{"compound": "Mg2Zn3SeTe4", "space_group": "Imm2", "method": "PET-MAD-S 1.6 (machine-learned potential)", "formation energy [eV per atom]": -0.84}
{"compound": "tetragonal ordered Sn0.2Si0.8C", "space_group": "I-4m2, No. 119", "method": "DFT (LDA)", "calculated smallest direct gap [eV]": 1.192}
{"compound": "KNbS3", "space_group": "R3m", "method": "MS2", "volume [Å³ per atom]": 23.7}
{"compound": "cubic potassium lanthanum titanium oxide KLaTi2O6", "space_group": "Fm-3m, No. 225", "method": "LDA+U", "bulk modulus [GPa]": 208}
{"compound": "monoclinic ordered Hf0.375Ti0.625N", "space_group": "P2/m, No. 10", "method": "PW91", "density of states within about 0.4 eV of the Fermi level [states/eV per atom]": 0.402}
{"compound": "fct iron platinum", "system": "-0.5% (001) biaxial strain", "experimental value": "unstrained FePt (P4/mmm): net moment 1.7 μB/atom", "method": "DFT-PBE", "net magnetic moment [μB per atom]": 1.63}
{"compound": "trigonal palladium molybdenum telluride PdMoTe4", "space_group": "P-3m1, No. 164", "system": "at 1 gigapascals", "method": "rev-vdW-DF2", "density of states within about 0.2 eV of the Fermi level [states/eV per atom]": 0.636}
{"compound": "tetragonal Ni-Ru compound NiRu", "space_group": "P4/mmm, No. 123", "system": "using the NiFe cell parameters", "method": "DFT-PBEsol", "mean distance to the nearest neighbour [Å]": 2.475, "mean distance from the Ru site to its 12 nearest neighbours [Å]": 2.480}
{"compound": "hexagonal Cl1 N2 Sc1 V2", "space_group": "P-6m2, No. 187", "method": "PET-OMat-S (machine-learned potential)", "elastic constant C11 [GPa]": 217.1, "elastic constant C12 [GPa]": 60.97, "elastic constant C13 [GPa]": 64.21, "elastic constant C33 [GPa]": 372.3, "elastic constant C44 [GPa]": -1.07}
{"compound": "VTiSi", "space_group": "F-43m", "method": "DFT-PBEsol", "formation energy [eV per atom]": 0.45}
{"compound": "tetragonal Ge2 N4 Si1", "space_group": "I-42d, No. 122", "system": "-2.25% (100) biaxial strain", "method": "DFT (LDA)", "volume [Å³ per atom]": 10.2}
{"compound": "orthorhombic barium copper oxide BaCu3O4", "space_group": "Cmmm, No. 65", "system": "+2% (001) biaxial strain", "method": "DFT (LDA)", "longest distance from O to its first shell of neighbours [Å]": 1.969, "strain normal to the (001) plane [%]": -2.371}
{"compound": "Zn3HgS3Se", "space_group": "Pm", "method": "Stillinger-Weber (force field)", "volume [Å³ per atom]": 21.9}
{"compound": "purple plague (AuAl2)", "system": "under uniaxial strain of -0.8% in the [001] direction", "method": "DFT-PBEsol", "remark": "without LO-TO splitting", "highest zone-center phonon frequency [cm⁻¹]": 275}
{"compound": "TaSF2", "space_group": "P4/mmm", "method": "PET-MAD-S 1.6 (machine-learned potential)", "volume [Å³ per atom]": 19.3}
{"compound": "ordered Hf0.5Zr0.5Se2", "system": "ultrathin sheet, under an in-plane biaxial strain of +1%", "method": "DFT-PBE", "energy relative to the unstrained cell [meV/atom]": 1.936, "mean in-plane stress, positive in tension [N/m]": 0.766}